DFT results

Calculations on trigonal Ti2HfTe6 (P-31m, trigonal) with r²SCAN+D3(BJ) yield a V/N of 28.3 Å³/atom. Calculations on rutile IrO2 (under uniaxial strain of -1.5% in the [001] direction) with r2SCAN yield a V/N of 10.6 Å³/atom. When unstrained IrO2 (P42/mnm) is measured, the volume is 10.68 Å³/atom (diffraction). Calculations on cubic PbSiO3 (Pm-3m, cubic) with LDA yield a V/N of 9.9 Å³/atom. Experiment gives PbSiO3 (P2/c) a volume of 14.93 Å³/atom (diffraction). With PET-OMat-S+D3(BJ) (machine-learned potential), we obtain for cubic IrZrSb (F-43m, cubic) (ε_biax = -1.2% in the (001) plane) a V/N of 20.5 Å³/atom. With PET-OMAD-S (machine-learned potential), we obtain for orthorhombic Pb2MgS3 (Immm, orthorhombic) a V/N of 23.0 Å³/atom. Calculations on rhombohedral WSTe (R3m, rhombohedral) (at a pressure of 2 GPa) with PET-MAD-S 1.6+D3(BJ) (machine-learned potential) yield a V/N of 20.4 Å³/atom. With r²SCAN+D4, we obtain for Li2O (Fm-3m) a V/N of 7.9 Å³/atom. Experimentally, it has a volume of 8.19 Å³/atom (diffraction). With r²SCAN+SOC, we obtain for tetragonal WTiGe (P4/nmm, tetragonal) a V/N of 15.3 Å³/atom. With HSE06, we obtain for trigonal Sr2MgSb2 (P-3m1, trigonal) a V/N of 34.7 Å³/atom. With r2SCAN, we obtain for SrCa3Cd2O6 (C2) a V/N of 14.0 Å³/atom. With PBEsol, we obtain for KSc2F7 (Cmmm) a V/N of 13.9 Å³/atom. Calculations on RhZn2Ga (P4/mmm) with PET-MAD-S 1.6 (machine-learned potential) yield a V/N of 13.7 Å³/atom.